Computed values

Compound  Space group  Functional  Result  lab value
tetragonal PbTiO$_3$  -  HSE06  average volume per atom 14 Å³/atom  volume 12.68 Å³/atom (298 K, diffraction)
ZnSnSbP  Cc  B3LYP  theoretical band-gap energy 0.8 eV  -